Computed values

formula, symmetry, case, theory, result, experimental value
GdZnPO, "R-3m, No. 166", -, PBEsol, lattice parameter a 3.881 Å; c-axis length 30.18 Å; theoretical density 6.823 g/cm³; average nearest-neighbor distance 2.320 Å, "a = 3.918, c = 30.531 Å (single crystal, 300 K, single-crystal X-ray diffraction)"
Mo3VS8, "P-6m2, No. 187", ε_biax = -4.5% in the (0001) plane, PBE+D3(BJ), lattice parameter a 3.005 Å; c-axis length 24.30 Å; theoretical density 5.202 g/cm³; average nearest-neighbor distance 2.355 Å; distance from vanadium to the closest atom in its first coordination shell 2.306 Å; longest V bond length in the first coordination shell 2.306 Å, -
W2MoO9, "Cmmm, No. 65", ε_biax = +3% in the (100) plane, PBEsol, lattice parameter a 7.319 Å; lattice parameter b 13.15 Å; c-axis length 3.906 Å; theoretical density 5.368 g/cm³; average nearest-neighbor distance 1.920 Å; distance from oxygen to the closest atom in its first coordination shell 1.887 Å, -
VMoSi, "P-62m, No. 189", external pressure of 3 GPa, PBEsol, lattice parameter a 6.770 Å; c-axis length 3.098 Å; theoretical density 7.088 g/cm³; average nearest-neighbor distance 2.480 Å; mean V-site bond distance (CN = 11) 2.717 Å, -
La2Mn2SnO9, "C2/m, No. 12", -, PBE+U, lattice parameter a 17.18 Å; lattice parameter b 6.135 Å; c-axis length 7.621 Å; lattice parameter β (conventional cell) 112.7 deg, -
CuS, "P4_2/mmc, No. 131", under uniaxial strain of +3% in the [110] direction, r²SCAN, lattice parameter a 3.444 Å; c-axis length 6.017 Å; theoretical density 4.456 g/cm³; average nearest-neighbor distance 2.287 Å; distance from sulfur to the closest atom in its first coordination shell 2.287 Å; longest S bond length in the first coordination shell 2.287 Å, unstrained CuS (P63/mmc): density 4.6 g/cm³ (288 to 298 K)
In2Ga2AlN5, "R3m, No. 160", under uniaxial strain of +3% in the [11-20] direction, LDA, lattice parameter a 3.059 Å; c-axis length 37.65 Å; theoretical density 7.468 g/cm³; average nearest-neighbor distance 2.108 Å; distance from gallium to the closest atom in its first coordination shell 2.061 Å; longest Ga bond length in the first coordination shell 2.202 Å, -
NbRuCo, "Imma, No. 74", ε_biax = +1% in the (100) plane, PBEsol, lattice parameter a 4.748 Å; lattice parameter b 5.031 Å; c-axis length 6.968 Å; theoretical density 10.09 g/cm³; average nearest-neighbor distance 2.548 Å; distance from cobalt to the closest atom in its first coordination shell 2.374 Å, -